Computed values

Calculations on BaMgHfSe$_4$ in Pnma, #62 with r2SCAN yield a cell volume per atom of 26.4 Å³/atom. Calculations on Mn$_2$Co$_4$AlAs in I4$_1$/amd, #141 with r2SCAN yield a modulus of elasticity in shear of 111 GPa and a Young modulus of 283 GPa. With r²SCAN+rVV10, we obtain for ScIn$_3$Se$_6$ in R3, #146 a net magnetic moment μ of 0.00 μ_B/atom. With r2SCAN, we obtain for Sc$_2$W$_5$B$_7$ in Cmcm, #63 a cell volume per atom of 10.7 Å³/atom. Experimentally, BaNbO3 (Pm-3m) has a volume of 13.18 Å³/atom (diffraction). Calculations on cubic perovskite BaNbO3 in Pm-3m with r²SCAN+rVV10 yield a cell volume per atom of 13.7 Å³/atom. With the study of adsorption in HSE06+D4 (starting from r²SCAN's structures), we obtain for the (131) ordered Sr$_{0.5}$Ca$_{1.5}$CdO$_3$ surface in C2/m, #12 (remark: at this coverage) a ΔE_H* (HSE06+D4) of 0.19 eV. Calculations on the (013) orthorhombic dimanganese boride surface with r2SCAN yield a work function φ of 4.58 eV. When Nd2O3 (P-3m1) is measured, the density is 7.24 g/cm³ (hexagonal, 298 K). With r2SCAN, we obtain for Nd2O3 in P-3m1 a ρ$_{calc}$ of 7.22 g cm⁻³ and a decomposition energy (negative if stable) of 6 meV per atom. Calculations on Cu$_{16}$GeB$_{16}$Se$_{15}$S$_{16}$ in P1, #1 with r²SCANh yield a net magnetic moment μ of 0.00 μ_B/atom. With the study of adsorption in HSE06 (starting from r²SCAN's structures), we obtain for the (010) Sc$_2$Hf$_3$CN$_4$ surface in Cmcm, #63 an adsorption energy E$_{ads}$ of H at the HSE06 level of 0.18 eV. Calculations on YBiAl2O6 in R3 with r2SCAN yield a ρ$_{calc}$ of 7.06 g cm⁻³, a decomposition energy (negative if stable) of 67 meV per atom and a cohesive energy of 5.98 eV atom⁻¹. With HSE06, we obtain for Mg$_2$ZnTe$_3$ in Cmc2$_1$, #36 a calculated E$_g$ (direct) of 2.95 eV, a calculated E$_g$^SOC of 2.66 eV, a ρ$_{calc}$ of 4.28 g cm⁻³ and a decomposition energy (negative if stable) of 10 meV per atom.